Simulation summary

Calculations on Li₂RhPtGa₄ in R3̄m (+1% (0001) biaxial strain) with PBE yield an a of 4.384 Å, a length of lattice vector c of 21.20 Å, a ρ of 8.339 g/cm³, a mean nearest-neighbour distance of 2.625 Å, a smallest first-neighbour distance of rhodium of 2.606 Å and a longest center-to-vertex distance in the Rh coordination polyhedron of 2.666 Å.

Calculations on ordered In₀.₅Ga₀.₅N in P3m1 (at 2 GPa) with PBE yield an a of 3.376 Å, a length of lattice vector c of 5.531 Å, a ρ of 6.465 g/cm³, a mean nearest-neighbour distance of 2.007 Å, a smallest first-neighbour distance of indium of 2.113 Å and a longest center-to-vertex distance in the In coordination polyhedron of 2.182 Å.

Calculations on W₃VS₈ in P6̄m2 (-0.75% (0001) biaxial strain) with PBE+D3(BJ) yield an a of 3.127 Å, a length of lattice vector c of 24.02 Å, a ρ of 7.012 g/cm³, a mean nearest-neighbour distance of 2.386 Å, a smallest first-neighbour distance of vanadium of 2.338 Å and a longest center-to-vertex distance in the V coordination polyhedron of 2.338 Å.

Calculations on layered Li2MnO3 in C2/m (-1.6% uniaxial strain along [010]) with LDA yield an a of 4.849 Å, a b lattice parameter of 8.222 Å, a length of lattice vector c of 4.922 Å, a ρ of 4.194 g/cm³, a mean nearest-neighbour distance of 1.909 Å and a smallest first-neighbour distance of oxygen of 1.869 Å. In the lab, Li2MnO3 (monoclinic layered, honeycomb ordered, C2/m) shows a = 4.928, b = 8.527, c = 5.022 Å (synchrotron powder diffraction, on the paper's own axes). In the lab, unstrained Li2MnO3 (monoclinic, C2/m) shows a density of 3.9 g/cm³.